Calculated properties

Ni-Zn compound NiZn₃ (#123); PET-OMat-S (machine-learned potential); formation energy -0.12 eV/atom
zinc-blende AlSb, +1% biaxial strain parallel to (001); PBE0; calculated band gap 2.29 eV [experimental value: unstrained AlSb (zincblende, F-43m): band gap = 1.62 eV]
AlB2-type MgB2 (P6/mmm), -1.5% uniaxial strain along [11-20]; r²SCAN; calculated band gap 0.00 eV [experimental value: unstrained MgB2 (P6/mmm): band gap = 0 eV (a metal, no gap)]
sphalerite-type CdSe; DFT-LDA; volume 27.1 Å³/atom [experimental value: CdSe (P63mc): volume = 28.05 Å³/atom (diffraction)]
vanadium hydride VH₂ (#225), cell parameters taken from NbH₂; PW91; density of states within about 0.2 eV of the Fermi level 0.671 states/eV per atom; mean Fermi velocity 2.616 10⁵ m/s; largest spin moment on one atom 0.000 μB
tantalum carbide TaC (#189); MS2 (remark: doubtful: it includes the strain energy of another functional's geometry); formation energy -0.06 eV/atom [experimental value: TaC (Fm-3m): formation enthalpy = -144.1 kJ/mol (298 K)]
B2 MgLa (#221), [001] axis strained by +2%, remaining dimensions unchanged; GGA-PBEsol (remark: without LO-TO splitting); highest zone-center phonon 199 cm-1
rock-salt MgS (#225); GGA-PBEsol; bulk modulus 79 GPa [experimental value: bulk modulus = 78.9 GPa]
beta-LiAl; r²SCAN; density of states within about 0.2 eV of the Fermi level 0.135 states/eV per atom; Drude plasma energy (mean over directions) 2.514 eV; resistivity times mean free path, ρλ (mean over directions) 42.08 10⁻¹⁶ Ω m²
GaAl₂SbAs₂ (#119); PW91; electron effective mass 0.07 m_e
Zn2STe (P-4m2), +2.4% biaxial strain in the (001) plane; HSE06@PBE; calculated smallest direct gap 1.872 eV
cubic BP, [111] axis strained by +1.5%, remaining dimensions unchanged; GGA-PBEsol; calculated smallest direct gap 3.138 eV [experimental value: BP (F-43m): smallest direct gap = 4.25 eV (film, photo- and electroreflectance)]